Calculated properties

Nb6AlAu in Pm-3 | PET-MAD-S 1.6 (machine-learned potential) | enthalpy of formation -0.19 eV/atom
C49 HfSi2 in Cmcm, (001) surface, 5.5 Å film | r²SCAN | work function 4.36 eV [measured: HfSi2 (Cmcm): work function = 4.51 eV (298 K)]
Ru₇Rh₃ intermetallic in #187, Pt_Rh center (next to 12 Rh), 16.7% Pt substitution | PBE | DOS within ~0.4 eV of E_F 1.005 states/eV per atom
TbYFe₄ intermetallic in #216, Zr_Y center, 1 of 4 replaced | PBEsol (remark: doubtful) | DOS within ~0.4 eV of E_F 1.900 states/eV per atom | electron spin polarization in an energy window around E_F -55.84 %
BaTaS3 in P63/mmc | PBEsol | atomic volume 22.6 Å3/atom [measured: volume = 23.31 Å³/atom (diffraction)]
gallium scandium aluminum phosphide (Ga₄ScAl₃P₈) in #42 | PET-MAD-S 1.6 (machine-learned potential) | shear modulus (VRH average) 35.22 GPa | Hill-averaged Young's modulus 91.81 GPa | highest Γ-point phonon frequency of the simulation cell 449.4 cm-1 | energy relative to the composition-weighted average of GaAlP₂ and GaScP₂ in their P-4m2 forms 22.70 meV per atom | isotropic Poisson ratio (VRH) 0.303 | longitudinal sound speed in the polycrystalline material 6.240 km s⁻¹
lithium borocarbide (LiBC) in #194, (11-20) face, 6.9 Å thick film | LDA | electron affinity χ 3.70 eV
L12 FePd₃ in #221, (111) face, 9.0 Å thick film | LDA (VWN) | net magnetization 1.05 μ_B/atom
Ta2NbWO8 in P-1 | r²SCAN | crystallographic density D_x 9.174 g/cm³ | mean distance to the closest neighbouring atom 1.993 angstrom | lattice parameter a 4.955 angstrom | unit-cell parameter b 5.644 angstrom | c lattice constant 5.705 angstrom | average distance between Nb and its 6 nearest neighbours 2.071 angstrom
HfZrCN in #160, (11-20) face, 8.1 Å thick film | PBEsol | mean distance to the closest neighbouring atom 2.182 angstrom | height difference between the highest and lowest nuclei in the film 6.456 angstrom | separation of the closest pair of atoms 2.113 angstrom
lanthanum antimonide (La₂Sb) in #139, (100) face, 6.9 Å thick film | PBE | DOS within ~0.2 eV of E_F 1.455 states/eV per atom
hafnium titanate (HfTiO₄), (100)-oriented slab, ~12 Å thick, indexed on the ordered crystal's axes, outermost O replaced by Se | HSEsol | electron affinity χ 4.27 eV
Nb₂AsP in #7, W_Nb center (site 2 of 2), 1 of 16 replaced | LDA | calculated gap between the highest occupied and lowest unoccupied levels 0.000 eV
titanium nickel platinum silicide (Ti₄Ni₃PtSi₄) in #215 | PBE | bulk modulus B_0 158 GPa
Sn₂BiSb₃Te₈ in #6, 2D sheet, 2-layer stack | rev-vdW-DF2 | ionisation energy 4.93 eV
aluminum tantalum niobium oxide (Al₄TaNb₃O₁₆) in #71 | r²SCAN | atomic volume 10.3 Å3/atom